Calculated properties

tetragonal Ti2TaAgCd in I4mm, #107 / r2SCAN meta-GGA / magnetic moment: 0.00 μB per atom
rhombohedral RbZr3C2O2 in R-3m, #166 / r2SCAN meta-GGA / ΔHf: -1.89 eV/atom
tetragonal YSbSe in I4/mmm, #139 / DFT (PBEsol) / theoretical energy band gap: 0.00 eV
hexagonal Ba5Ga5Sn in P-6m2, #187 / r2SCAN meta-GGA / volume per atom: 31.4 A^3/atom
orthorhombic CuBe in Cmcm, #63 / r2SCAN meta-GGA / ΔHf: -0.06 eV/atom
hexagonal rubidium peroxide (Rb2O2) in P-62m, #189 / r2SCAN+rVV10 / ΔHf: -1.16 eV/atom; vs observed: Rb2O2 (Immm): formation enthalpy -472 kJ/mol (298 K)
LaNi2Al3 in Cmcm / r2SCAN meta-GGA / volumetric mass density: 5.54 g/cm3 / decomposition energy ΔEd (compound minus competing phases): -22 meV per atom / atomization energy per atom: 4.66 eV/atom / DOS at the Fermi level: 0.42 per eV per atom
trigonal Sn2WO6 in P3, #143 / r2SCAN+rVV10, averaged at 300 K / ⟨mh*⟩: 1.03 m0
monoclinic tin(II) chloride fluoride (SnClF) in P21/m, #11 / rev-vdW-DF2 / volumetric mass density: 4.08 g/cm3
monoclinic copper germanium telluride (Cu2GeTe3) in Pm, #6 / rev-vdW-DF2 / magnetic moment: 0.00 μB per atom
cubic copper(I) oxide (Cu2O) in Fd-3m, #227 / HSE06 hybrid DFT / magnetic moment: 0.00 μB per atom
tetragonal CaNiC2 in P4/mmm, #123 / HSE06 hybrid DFT / theoretical energy band gap: 0.00 eV
orthorhombic MgPdGeO4 in Imma, #74 / HSE06 hybrid DFT / theoretical energy band gap: 2.21 eV
rhombohedral InBi2Cl in R3m, #160 / r2SCAN meta-GGA / magnetic moment: 0.00 μB per atom
orthorhombic Na2HgF4 in Pnma, #62 / r2SCAN meta-GGA / high-frequency dielectric constant ε∞: 2.62 / frequency of the softest optical mode at the Brillouin-zone center: -31 cm⁻¹ / maximum zone-center phonon frequency with LO-TO splitting: 439 cm⁻¹
LiNi3O4 in Cmmm / r2SCAN+U (remark: the magnetic order is undecided) / maximum local magnetic moment: 1.67 Bohr magnetons / saturation magnetization: 0.17 T / magnitude of the spin polarization at the Fermi level: 99 % / E(lowest non-FM order) − E(FM): -47 meV per magnetic atom
tetragonal LiTi2Al5 in P4/mmm, #123 / r2SCAN meta-GGA / volume per atom: 15.4 A^3/atom
rhombohedral lithium hexafluoroantimonate(V) (LiSbF6) in R-3, #148 / HSE06 hybrid DFT / theoretical energy band gap: 7.76 eV
LuHf2Rh2Sb3 in Imm2 / HSE06 hybrid DFT / theoretical energy band gap: 0.08 eV
trigonal hafnium oxydifluoride (HfOF2) in P3121, #152 / r2SCAN meta-GGA / high-frequency dielectric constant ε∞: 2.57 / frequency of the softest optical mode at the Brillouin-zone center: 77 cm⁻¹ / maximum zone-center phonon frequency with LO-TO splitting: 957 cm⁻¹
orthorhombic Cs2AuP in Cmcm, #63 / r2SCAN meta-GGA / optical dielectric constant calculated with r2SCAN: 6.49
triclinic ScNb4GaSi3 in P-1, #2 / r2SCAN meta-GGA / theoretical energy band gap: 0.00 eV
monoclinic TlCuZrTe3 in P21/m, #11 / r2SCAN meta-GGA (remark: without LO-TO splitting) / ω_max(Γ): 211 cm⁻¹
tetragonal Mo2MnB2 in P4/mbm, #127 / r2SCAN meta-GGA / volumetric mass density: 8.36 g/cm3 / decomposition energy ΔEd (compound minus competing phases): -64 meV per atom / atomization energy per atom: 5.87 eV/atom / DOS at the Fermi level: 0.33 per eV per atom
rhombohedral BiScBr6 in R3, #146 / r2SCAN+rVV10 / magnetic moment: 0.00 μB per atom
tetragonal Ti2CN in I41/amd, #141 / r2SCAN, from the Fermi surface / mean free-carrier plasma frequency ωpl: 5.53 eV
kotulskite (PdTe) in P63/mmc, compare: mixture / DFT (PBE) / V_atom (PBE): 22.07 A^3/atom / formation energy (DFT-PBE): -0.351 eV/atom; vs observed: volume 21.17 Å³/atom (diffraction), formation enthalpy -0.195 eV/atom (298 K)
monoclinic Ca3Zn6Ga5 in C2/m, #12 / r2SCAN meta-GGA / ΔHf: -0.33 eV/atom
cubic FeZrS in F-43m, #216 / HSE06 hybrid DFT / theoretical smallest valence-to-conduction band separation at the same k-point: 2.14 eV
PtGaSi in Pnma / DFT (PBE) / magnetic moment: 0.00 μB per atom
orthorhombic sodium tin trichloride (NaSnCl3) in Pna21, #33 / DD-r2SCANH with spin-orbit coupling / theoretical energy band gap: 5.19 eV
NaBeSb in P63/mmc / r2SCAN meta-GGA / volume per atom: 23.1 A^3/atom; vs observed: volume 23.10 Å³/atom (diffraction)